- MoSi₄C₅ (space group P3m1, No. 156), neutral C vacancy (site 5 of 5), 40-atom host supercell: GFN1-xTB (tight binding) density of states within about 0.4 eV of the Fermi level 0.317 states/eV per atom
- TaMoS₄ (space group P6̄m2, No. 187), neutral Cu interstitial, 24-atom host supercell: rev-vdW-DF2 density of states within about 0.4 eV of the Fermi level 0.287 states/eV per atom
- Ta₄Co₂N (space group Fd3̄m, No. 227), neutral antisite Ta on the Co sublattice, 28-atom host supercell: r2SCAN density of states within about 0.4 eV of the Fermi level 0.812 states/eV per atom
- Hf2NbMo3N6 (space group P-62m): optB88-vdW density of states within about 0.4 eV of the Fermi level 0.292 states/eV per atom
- NbWSSe₃ (space group P3m1, No. 156), neutral antisite W on the Se sublattice (site 2 of 3), 24-atom host supercell: rev-vdW-DF2 density of states within about 0.4 eV of the Fermi level 0.451 states/eV per atom
- Pb2PF (space group R-3m), S substituting for P, 25% S: r2SCAN (remark: doubtful) density of states within about 0.4 eV of the Fermi level 0.197 states/eV per atom
- TiMoS₃Se (space group P3m1, No. 156), substitutional Sb on the S site (site 3 of 3), 1-in-12 replacement: rSCAN density of states within about 0.4 eV of the Fermi level 0.319 states/eV per atom
- MoN (space group P6₃/mmc, No. 194): PBEsol density of states within about 0.4 eV of the Fermi level 0.401 states/eV per atom
- Mo5B2Si (space group I4/mcm): RPBE density of states within about 0.4 eV of the Fermi level 0.612 states/eV per atom
- Ca₃Au₃PSb₂ (space group P6̄, No. 174): r2SCAN density of states within about 0.4 eV of the Fermi level 0.114 states/eV per atom
- MoIr (space group R3̄m, No. 166), neutral H interstitial, 32-atom host supercell: r2SCAN+SOC density of states within about 0.4 eV of the Fermi level 0.763 states/eV per atom
- face-centered cubic Pd: PBE (remark: doubtful) density of states within about 0.4 eV of the Fermi level 1.642 states/eV per atom
- AgPdAl₂ (space group Fm3̄m, No. 225), substitutional Si on the Al site, 6.25% Si substitution: PBE density of states within about 0.4 eV of the Fermi level 0.235 states/eV per atom
- Ni₂In₃ (space group P3̄m1, No. 164), substitutional Cd on the In site (11-fold site), 1-in-18 replacement: LDA density of states within about 0.4 eV of the Fermi level 0.359 states/eV per atom
- Ti₃CN₂ (space group P2₁/m, No. 11), substitutional B on the N site (site 1 of 2), 12.5% B substitution: WC density of states within about 0.4 eV of the Fermi level 0.306 states/eV per atom
- Nb2AsP (space group Imm2), Se substituting for As, 20% Se: revPBE density of states within about 0.4 eV of the Fermi level 0.276 states/eV per atom
- rammelsbergite (NiAs₂), substitutional Mn on the Ni site, 25% Mn substitution: r2SCAN density of states within about 0.4 eV of the Fermi level 0.283 states/eV per atom
- Ta₃Ti₂C₅ (space group C2/m, No. 12), substitutional Nb on the Ta site (site 1 of 2), 16.7% Nb substitution: PBEsol density of states within about 0.4 eV of the Fermi level 0.300 states/eV per atom
- Zr₄Ti₄N₅ (space group P4̄m2, No. 115): LDA (VWN) density of states within about 0.4 eV of the Fermi level 0.601 states/eV per atom
- tetragonal WSi₂, substitutional vanadium on the W site, 1-in-9 replacement: PBE density of states within about 0.4 eV of the Fermi level 0.176 states/eV per atom
- WC-type TaC (space group P6̄m2, No. 187): PBEsol density of states within about 0.4 eV of the Fermi level 0.737 states/eV per atom, shear modulus (Hill average) 148.9 GPa, Young's modulus (Hill average) 385.0 GPa, elastic constant C11 541.4 GPa, elastic constant C12 185.6 GPa, elastic constant C13 143.8 GPa; vs experiment: TaC (Fm-3m): shear modulus 216 GPa (room-temperature experiment of Brown et al. 1966), Young's modulus 550 GPa
- TaMoO₄ (space group P6̄m2, No. 187), substitutional Sb on the Mo site, 1-in-4 replacement: PBE (remark: doubtful) density of states within about 0.4 eV of the Fermi level 0.455 states/eV per atom
- rock-salt AlAs (space group Fm-3m), Si substituting for Al, 1 in 16: r2SCAN density of states within about 0.4 eV of the Fermi level 0.323 states/eV per atom
- C15 NbCo2 (space group Fd-3m), neutral Nb-on-Co antisite, 24-atom cell: PBE density of states within about 0.4 eV of the Fermi level 1.451 states/eV per atom, largest spin moment on one atom 0.002 μB
- Ge₇C (space group P3m1, No. 156): GFN1-xTB (tight binding) density of states within about 0.4 eV of the Fermi level 0.136 states/eV per atom
- RbCeOSe (space group Pmm2, No. 25), substitutional As on the Se site, doped with 25% arsenic, biaxially strained by +1.2% in the ordered crystal's own (001) plane: PBEsol (remark: doubtful) density of states within about 0.4 eV of the Fermi level 1.157 states/eV per atom, spin polarisation near the Fermi level 81.54 %
- NbW₃ (space group P4/mmm, No. 123), neutral Nb vacancy, 32-atom host supercell: r2SCAN density of states within about 0.4 eV of the Fermi level 0.533 states/eV per atom
- ZrNbW₂N₄ (space group Pmm2, No. 25), neutral H interstitial, 32-atom host supercell: PBEsol (remark: doubtful) density of states within about 0.4 eV of the Fermi level 0.306 states/eV per atom
- CuAl₄ (space group I4/mmm, No. 139), substitutional Ni on the Cu site, 1-in-5 replacement: LDA density of states within about 0.4 eV of the Fermi level 0.324 states/eV per atom
- Co₃Sn₂S₂ (space group R3̄m, No. 166), neutral S vacancy, 28-atom host supercell: PBEsol density of states within about 0.4 eV of the Fermi level 0.597 states/eV per atom, spin polarisation near the Fermi level 6.80 %, net spin moment of the cell 3.685 μB, largest spin moment on one atom 0.647 μB
- WC-type VN, substitutional C on the N site, 12.5% C substitution: PBEsol (remark: doubtful) density of states within about 0.4 eV of the Fermi level 0.354 states/eV per atom
- AlCu (space group R3̄m, No. 166), neutral antisite Al on the Cu sublattice, 32-atom host supercell: PBEsol density of states within about 0.4 eV of the Fermi level 0.316 states/eV per atom